* 4H-ZnS, started as P63mc (form 1): PBE0 calculated direct band gap 4.206 eV [measured: band gap = 3.85 eV (4H)]
* GeSnS2Se2, sheet, -2.4% biaxial strain in its plane: PET-OMAD-S (machine-learned potential) min. optical phonon freq. at Γ (imag. as negative) 75.24 cm-1
* Zr2Te3 (R-3, No. 148), +1.5% uniaxial strain along [0001]: PBEsol cell volume per atom 27.2 A^3/atom
* LaBiFe2O6 (R32): PBEsol cell volume per atom 11.1 A^3/atom
* MoSi2C3 (P3m1, No. 156), +1.5% biaxial strain in the (0001) plane: PBEsol cell volume per atom 11.4 A^3/atom
* WMoS2Se2 (Cm), -0.8% uniaxial strain along [010]: PET-MAD-S 1.6+D3(BJ) (machine-learned potential) E(ε) − E(0) 0.835 meV/atom, applied uniaxial stress (σ > 0 for tension) -1.664 GPa
* ZrTiO4 (C2/m, No. 12), -0.5% biaxial strain in the (001) plane: PBE (remark: doubtful) reciprocal of the direction-averaged inverse hole effective mass 2.124 m_0
* Na2LiAlH6 (Fm-3m, No. 225), +2% uniaxial strain along [110], other dimensions held: PBEsol εs 12.7
* AuPd3In4 (P3m1, No. 156): rSCAN (remark: doubtful: it includes the strain energy of another functional's geometry) formation energy from the elements -0.21 eV per atom
* LiAgB2Ge2 (P-3m1, No. 164): PET-OMat-S (machine-learned potential) (remark: without LO-TO splitting) highest Γ-point phonon frequency 657 cm-1
* CdZnS2 (P-4m2): PBE εs 10.0
* V2PAsS6 (Cm, No. 8): r2SCAN near-Fermi-level density of states (DOS, window half-width ≈ 0.2 eV) 0.480 states/eV per atom, spin polarization around the Fermi energy 99.83 %, maximum atom-resolved spin moment 1.896 μB
* alpha-MoSi2, -1% biaxial strain in the (110) plane: CHGNet 0.3.0 (machine-learned potential) E(ε) − E(0) 2.987 meV/atom, average in-plane normal stress (+ tensile, − compressive) -3.490 GPa
* KI (P6_3/mmc, No. 194), at 1 GPa: PBE+D3 second-order elastic constant C33 26.09 GPa, second-order elastic constant C44 9.97 GPa
* MnCr2O4 (F-43m, No. 216), +2% biaxial strain in the (001) plane: LDA maximum atom-resolved spin moment 4.274 μB
* CdHgZnS3 (P3m1, No. 156), +1% biaxial strain in the (0001) plane: PET-MAD-S 1.6 (machine-learned potential) (remark: without LO-TO splitting) highest Γ-point phonon frequency 320 cm-1
* rutile-type SiO2: WC calculated direct band gap 5.241 eV [measured: optical gap = 8.75 eV (single crystal, 290 K, optical absorption threshold)]
* TiO2 (Fd-3m, No. 227): PBEsol cell volume per atom 24.1 A^3/atom [measured: TiO2 (P42/mnm): volume = 10.41 Å³/atom (diffraction)]
* Ti3VCo8 (R3m): PBE cell parameter a 4.679 Å, lattice parameter c 22.93 Å
* ZrN (Fm-3m, No. 225), on the lattice of TiN: MACE-MPA-0 (machine-learned potential) G_Hill 213.5 GPa, modulus of elasticity (Hill average) 579.7 GPa, second-order elastic constant C11 1353 GPa, second-order elastic constant C12 339.1 GPa, second-order elastic constant C44 109.0 GPa, Poisson's ratio (Hill) 0.357 [measured: unstrained ZrN (fcc, Fm-3m): Young's modulus = 510 GPa; unstrained ZrN (rock salt, Fm-3m): shear modulus = 153 GPa (average shear modulus)]
* PbSn (R-3m, No. 166), -3% biaxial strain in the (10-10) plane: PBE cell volume per atom 29.8 A^3/atom
* SiC (P6_3/mmc, No. 194): LDA near-Fermi-level density of states (DOS, window half-width ≈ 0.2 eV) 0.127 states/eV per atom
* RbFeSi3O8 (C2): r2SCAN net magnetic moment μ 0.00 μB per atom
* RbTaO3 (Amm2, No. 38): SevenNet-l3i5 (machine-learned potential) cell volume per atom 13.7 A^3/atom [measured: RbTaO3 (C2/m): volume = 16.53 Å³/atom (diffraction)]
* In3B3P4As2 (Cm, No. 8): PET-OMAD-S (machine-learned potential) cell volume per atom 18.7 A^3/atom
* LaIn3 (Pm-3m): PBEsol near-Fermi-level density of states (DOS, window half-width ≈ 0.2 eV) 0.537 states/eV per atom, mean Fermi velocity ⟨vF⟩ 5.827 10⁵ m/s
* YF3 (Pm-3m): PET-OMAD-S (machine-learned potential) G_Hill 29.16 GPa, modulus of elasticity (Hill average) 77.46 GPa, second-order elastic constant C11 201.9 GPa, second-order elastic constant C12 11.94 GPa, second-order elastic constant C44 9.39 GPa, Poisson's ratio (Hill) 0.329
* cubic CaTiO3 (Pm-3m, No. 221): GW (G0W0 from LDA) calculated VBM–CBM gap 3.38 eV [measured: CaTiO3 (Pnma): band gap = 3.62 eV]
* B1 PbSe: HSEsol calculated direct band gap 0.773 eV [measured: smallest direct gap = 0.29 eV (rocksalt, 300 K, direct)]
* beta-PbF2: PBE calculated direct band gap 4.493 eV [measured: band gap = 5.0 eV (cubic)]
* TaNbC2 (P4/mmm, No. 123), on the lattice of TaNbN2: PBE near-Fermi-level density of states (DOS, window half-width ≈ 0.2 eV) 0.325 states/eV per atom
* TaNbCo3Cu3 (P-6m2, No. 187): LDA near-Fermi-level density of states (DOS, window half-width ≈ 0.2 eV) 0.830 states/eV per atom